Calculated properties

When SnPt2 (I4/mmm) is calculated with GGA-PBEsol, the resistivity from phonons at 300 K (in the basal plane) is 5.689 μΩ cm, the resistivity from phonons at 300 K (along c) is 3.774 μΩ cm, the electron-phonon coupling constant λ is 0.252 and the electrons' mean free path at 300 K is 20.72 nm.
We ran r²SCAN on MoPtNi2 (I-4m2) and found that its resistivity from phonons at 300 K (in the basal plane) is 18.00 μΩ cm, its resistivity from phonons at 300 K (along c) is 55.46 μΩ cm, its electron-phonon coupling constant λ is 0.355 and its electrons' mean free path at 300 K is 4.606 nm.
When Zn2Ag2LaBa (P-3m1) is calculated with r²SCAN, the resistivity from phonons at 300 K (in the basal plane) is 25.66 μΩ cm, the resistivity from phonons at 300 K (along c) is 102.4 μΩ cm, the electron-phonon coupling constant λ is 0.500 and the electrons' mean free path at 300 K is 5.308 nm.
When W2Ru3Al3 (P-6m2) is calculated with GGA-PBEsol, the resistivity from phonons at 300 K (in the basal plane) is 94.94 μΩ cm, the resistivity from phonons at 300 K (along c) is 31.11 μΩ cm, the electron-phonon coupling constant λ is 1.046 and the electrons' mean free path at 300 K is 2.882 nm.
We ran GGA-PBEsol on Zr3AuAl3Si2 (P-62m) (remark: doubtful) and found that its resistivity from phonons at 300 K (in the basal plane) is 169.7 μΩ cm, its resistivity from phonons at 300 K (along c) is 178.4 μΩ cm, its electron-phonon coupling constant λ is 1.198 and its electrons' mean free path at 300 K is 2.533 nm.
We ran r²SCAN on InTiSb (P4/nmm) and found that its resistivity from phonons at 300 K (in the basal plane) is 46.05 μΩ cm, its resistivity from phonons at 300 K (along c) is 75.93 μΩ cm, its electron-phonon coupling constant λ is 0.951 and its electrons' mean free path at 300 K is 2.519 nm.
We ran r²SCAN on Ti2HfScP2 (I4mm) and found that its resistivity from phonons at 300 K (in the basal plane) is 20.74 μΩ cm, its resistivity from phonons at 300 K (along c) is 56.03 μΩ cm, its electron-phonon coupling constant λ is 0.324 and its electrons' mean free path at 300 K is 5.599 nm.
When LaRhNiGa2 (I-4m2) is calculated with r²SCAN, the resistivity from phonons at 300 K (in the basal plane) is 60.68 μΩ cm, the resistivity from phonons at 300 K (along c) is 22.88 μΩ cm, the electron-phonon coupling constant λ is 0.648 and the electrons' mean free path at 300 K is 3.995 nm.
We ran r²SCAN on Ni2Zr2GeSi (P4mm) (in the unit cell of Nb2Ni2GeSi) and found that its resistivity from phonons at 300 K (in the basal plane) is 26.89 μΩ cm, its resistivity from phonons at 300 K (along c) is 29.28 μΩ cm, its electron-phonon coupling constant λ is 0.214 and its electrons' mean free path at 300 K is 8.803 nm.
We ran r²SCAN on Rh2PdAl (I4/mmm) (on the lattice of Rh2PdSn) (remark: doubtful) and found that its resistivity from phonons at 300 K (in the basal plane) is 98.84 μΩ cm, its resistivity from phonons at 300 K (along c) is 106.2 μΩ cm, its electron-phonon coupling constant λ is 1.274 and its electrons' mean free path at 300 K is 1.364 nm.
When ZnGaCu (P4/nmm) (in the unit cell of CuGaAl) is calculated with r²SCAN, the resistivity from phonons at 300 K (in the basal plane) is 6.229 μΩ cm, the resistivity from phonons at 300 K (along c) is 7.462 μΩ cm, the electron-phonon coupling constant λ is 0.479 and the electrons' mean free path at 300 K is 12.55 nm.
We ran r²SCAN on Al2LaYSi2 (P-3m1) (in the unit cell of CaLaAl2Si2) and found that its resistivity from phonons at 300 K (in the basal plane) is 24.91 μΩ cm, its resistivity from phonons at 300 K (along c) is 41.62 μΩ cm, its electron-phonon coupling constant λ is 0.231 and its electrons' mean free path at 300 K is 11.35 nm.
When WV2 (P-3m1) is calculated with r²SCAN, the resistivity from phonons at 300 K (in the basal plane) is 16.75 μΩ cm, the resistivity from phonons at 300 K (along c) is 18.60 μΩ cm, the electron-phonon coupling constant λ is 0.727 and the electrons' mean free path at 300 K is 4.067 nm.
When Rh2ScSi2 (I4/mmm) (in the unit cell of ScCu2Si2) is calculated with r²SCAN, the resistivity from phonons at 300 K (in the basal plane) is 17.25 μΩ cm, the resistivity from phonons at 300 K (along c) is 7.402 μΩ cm, the electron-phonon coupling constant λ is 0.241 and the electrons' mean free path at 300 K is 12.71 nm.
We ran r²SCAN on NiPtMo2 (I4/mmm) and found that its resistivity from phonons at 300 K (in the basal plane) is 21.91 μΩ cm, its resistivity from phonons at 300 K (along c) is 23.09 μΩ cm, its electron-phonon coupling constant λ is 0.569 and its electrons' mean free path at 300 K is 4.654 nm.
We ran GGA-PBEsol on ScAg5Si (P4/mmm) (on the lattice of ScPt5Si) and found that its resistivity from phonons at 300 K (in the basal plane) is 10.90 μΩ cm, its resistivity from phonons at 300 K (along c) is 14.54 μΩ cm, its electron-phonon coupling constant λ is 0.342 and its electrons' mean free path at 300 K is 7.998 nm.
When CuTiMg2 (I4/mmm) (in the unit cell of Mg2ZrCu) is calculated with r²SCAN, the resistivity from phonons at 300 K (in the basal plane) is 46.95 μΩ cm, the resistivity from phonons at 300 K (along c) is 57.89 μΩ cm, the electron-phonon coupling constant λ is 0.415 and the electrons' mean free path at 300 K is 5.309 nm.
We ran GGA-PBEsol on ScCu2Ga4 (R-3m) (on the lattice of ScIr2Ga4) and found that its resistivity from phonons at 300 K (in the basal plane) is 21.45 μΩ cm, its resistivity from phonons at 300 K (along c) is 26.30 μΩ cm, its electron-phonon coupling constant λ is 0.510 and its electrons' mean free path at 300 K is 6.228 nm.
When Sr2PdGa3 (P-6m2) is calculated with GGA-PBEsol, the resistivity from phonons at 300 K (in the basal plane) is 25.89 μΩ cm, the resistivity from phonons at 300 K (along c) is 45.45 μΩ cm, the electron-phonon coupling constant λ is 0.550 and the electrons' mean free path at 300 K is 4.703 nm.
We ran r²SCAN on NiRuMo2 (P4/mmm) and found that its resistivity from phonons at 300 K (in the basal plane) is 13.64 μΩ cm, its resistivity from phonons at 300 K (along c) is 12.32 μΩ cm, its electron-phonon coupling constant λ is 0.546 and its electrons' mean free path at 300 K is 6.998 nm.
We ran r²SCAN on CuNiRu (I4mm) and found that its resistivity from phonons at 300 K (in the basal plane) is 16.70 μΩ cm, its resistivity from phonons at 300 K (along c) is 25.98 μΩ cm, its electron-phonon coupling constant λ is 0.495 and its electrons' mean free path at 300 K is 3.905 nm.
We ran r²SCAN on Sn2GaCuBa (I4mm) (in the unit cell of BaPtGaSn2) and found that its resistivity from phonons at 300 K (in the basal plane) is 13.78 μΩ cm, its resistivity from phonons at 300 K (along c) is 33.77 μΩ cm, its electron-phonon coupling constant λ is 0.399 and its electrons' mean free path at 300 K is 10.03 nm.
We ran r²SCAN on CuLa2Si3 (P-6m2) (in the unit cell of La2AgSi3) and found that its resistivity from phonons at 300 K (in the basal plane) is 29.63 μΩ cm, its resistivity from phonons at 300 K (along c) is 318.9 μΩ cm and its electrons' mean free path at 300 K is 4.809 nm.
When IrO2 (P42/mnm) is measured, the resistivity is 28 μΩ cm (rutile, single crystal, in the basal plane, 300 K, resistivity) and the resistivity is 49 μΩ cm (rutile, single crystal, along c, 300 K, resistivity). We ran r²SCAN on IrO2 (P42/mnm) and found that its resistivity from phonons at 300 K (in the basal plane) is 7.357 μΩ cm, its resistivity from phonons at 300 K (along c) is 12.21 μΩ cm, its electron-phonon coupling constant λ is 0.166 and its electrons' mean free path at 300 K is 15.54 nm.